Simulation summary

Compound, Symmetry, System, Method, Remark, Result, expt.
AuCdSr₂, "Amm2, #38", -, r²SCAN+SOC, -, formation energy from the elements -0.56 eV per atom, -
M-type TaLuO₄, -, "biaxially strained by -2.4% in the (001) plane, cell otherwise fixed", PBEsol, -, low-frequency dielectric constant 18.5, "unstrained TaLuO4 (M'-type fergusonite, P2/a, P2/c): static permittivity = 16.2 (ceramic, 300 K, infrared reflectivity fit)"
CGe2Si5, I-42m, -, PBEsol, without LO-TO splitting, highest optical phonon frequency at Γ 666 1/cm, -
Bi2Ge2O7, C2/m, on the lattice of Bi2Si2O7, LDA, -, "computed direct gap Eg,dir 1.985 eV", -
CuLuO₂, "P6₃/mmc, #194", -0.5% equibiaxial strain in (10-10), r²SCAN+D3(BJ)-ATM, -, strain energy 0.674 meV atom⁻¹; ⟨σ∥⟩ (tension positive) -1.508 GPa, -
ZnLaSi, "P-6m2, #187", -, LDA, -, computed E_gap 0.00 eV, -
Mg2Cd3S5, Imm2, "+2% biaxial strain in the (100) plane, other dimensions held", r²SCAN, -, low-frequency dielectric constant 8.2, -
PdIr, "P-6m2, #187", -, PBEsol, -, calculated density 17.36 g/cc; average nearest-neighbor distance ⟨dNN⟩ 2.718 angstrom; unit-cell edge length a 2.718 angstrom; c 4.465 angstrom; average Ir-site bond length (12 nearest neighbors) 2.723 angstrom, -
Ta₂Ge, "I4/mmm, #139", -, HSEsol, without LO-TO splitting, highest optical phonon frequency at Γ 204 1/cm, -
AlLa₂Si₂, "Immm, #71", -, PBEsol, -, mean atomic volume 22.7 Å³ per atom, -
ordered Mg₀.₅Hg₀.₅S, "P-4m2, #115", -, LDA, -, mean atomic volume 23.2 Å³ per atom, -
thortveitite-type Sc₂Ge₂O₇, -, -1.5% equibiaxial strain in (100), DSH+SOC, -, computed E_gap 8.01 eV, -